DFT results

HfBaN2 in P4/nmm
functional: r²SCAN
calculated Eg: 1.67 eV
observed: band gap = 2.17 eV (polycrystal, optical absorption edge)

GaTcTi in P-3m1
functional: r²SCAN
crystal density: 8.07 g/cm³
energy relative to the most stable decomposition products: 173 meV per atom
atomisation energy per atom: 5.01 eV atom⁻¹
DOS at the Fermi level: 0.87 per eV per atom

PdNi7Mg24O32 (100) in Pm-3m
functional: r²SCAN+U
surface energy: 1.05 J m-2

AlNi3O6 in P-3m1
functional: a learned potential, on slabs that it relaxed and DFT didn't
area-weighted surface energy of the Wulff shape (MLIP-relaxed slabs, no DFT relaxation): 1.081 J m-2
percentage area of the dominant form in the equilibrium habit, from slabs optimised with a machine-learned interatomic potential and not DFT: 38 %
Wulff shape flatness (MLIP-relaxed slabs, no DFT relaxation): 1.32
Wulff shape elongation (MLIP-relaxed slabs, no DFT relaxation): 1
equilibrium morphology sphericity (slabs optimised by ML potential, not by DFT): 0.88